Simulation summary

We ran DFT-r2SCAN on a (110)-oriented surface of Nb4 Ru1 Ta4 (space group I4/mmm) and found that its work function is 4.71 eV.

When Mn on the Ga site (Mn_Ga) in Ga2 S1 Si1 (space group I-42d) is calculated with r²SCAN, against HSE06's band edges, the defect's acceptor level, above the valence-band top is 1.07 eV and the defect's deepest level, from the nearer band edge is 1.04 eV.

We ran DFT-r2SCAN on a (301)-oriented surface of sigma-Nb2Pt and found that its surface energy is 2.51 J/m².

When a (201)-oriented surface of La1 Ni4 Si1 (space group Cmmm) (no spin) is calculated with DFT-r2SCAN, the work function is 3.73 eV.

When perovskite YTiO3 is calculated with r²SCAN+U, the volume is 11.6 Å³ per atom. Experimentally, it has a volume of 11.47 Å³/atom (127 K, diffraction).

When a (001)-oriented surface of Ba2 In1 O6 Os1 (space group Fm-3m) (on: cation) is calculated with DFT-r2SCAN, the adsorption energy of CO on a metal or metalloid ion is -0.38 eV.

We ran RPBE on the (11-20) surface of Fe2Si (space group P-3m1) (slab: large) and found that its adsorption energy of O by RPBE is -0.385 eV.

We ran r²SCAN+rVV10 on maricite-type NaFePO4 and found that its bulk modulus is 100 GPa.

We ran DFT-r2SCAN on a (0001)-oriented surface of Ge1 Hg1 Sr1 (space group P6_3mc) and found that its surface energy is 1.03 J/m².

When Se4 Ta1 Ti1 (space group P2/m) is calculated with r²SCAN+rVV10, the density is 6.81 g/cm³, the energy above competing phases is 3 meV/atom, the cohesive energy is 5.13 eV/atom and the states at Fermi level is 0.38 per eV per atom.

We ran r²SCAN+rVV10 on Sb1 Te1 (space group P-3m1) (metal: Li, role: anode) and found that its mean voltage with Li down to 0.05 V is 1.25 V, its capacity for Li down to 0.05 V is 537 mAh/g and its change of volume with Li down to 0.05 V is 126 %.

When wadeite-type Rb2HfSi3O9 is calculated with G0W0 from r²SCAN, the computed band gap by G0W0 is 8.09 eV.

When N48 Sc15 Ta1 W16 (space group P1) is calculated with DFT-r2SCAN, the net moment is 0.00 μB per atom.

When a neutral Bi-site vacancy (V_Bi) in Bi10 Se3 (space group R-3m) is calculated with r²SCAN+rVV10, the change of the net moment by a vacancy is 0.00 μB.

We ran r²SCAN, against HSE06's band edges on Pd on the Ge site (Pd_Ge) in As1 Be1 Ge1 P1 (space group Cc) and found that its defect's donor level, below the conduction-band bottom is 1.05 eV, its defect's acceptor level, above the valence-band top is 0.73 eV and its defect's deepest level, from the nearer band edge is 0.66 eV.

We ran r²SCAN+rVV10 on the (100) surface of NiGaSn (space group F-43m) (no spin) and found that its surface energy is 1.51 J/m².